compound	symmetry	case	functional	bulk modulus [GPa]	expt.
Ge4S3Se	Cmmm	-	PET-OMat-S (machine-learned potential)	60	-
K5Sr2As3	No. 139	-	MACE-MPA-0 (machine-learned potential)	18	-
B1 InN	-	in the ZrN lattice	GGA-PBEsol	238	InN (rock-salt, Fm-3m): bulk modulus 163 GPa (high-pressure phase, zero-pressure value, energy-dispersive XRD)
CdSnAs2	No. 166	-	r²SCAN	72	-
HfTaSiGe	No. 31	-	PET-OMat-S (machine-learned potential)	138	-
Hf2TiMoSi4	No. 47	-	GGA-PBE	137	-
CsPbIF2	No. 123	-	SevenNet-l3i5 (machine-learned potential)	25	-
AuGaS2	No. 156	-	MACE-MPA-0 (machine-learned potential)	59	-
KNa2AgO2	I4mm	-	GGA-PBEsol	40	-
BaPbSn2O6	No. 123	-	GGA-PBEsol	157	-
Tl2Te5	No. 87	-	GGA-PBE	11	-
FeAl	No. 221	-	EAM (force field)	80	bulk modulus 152 GPa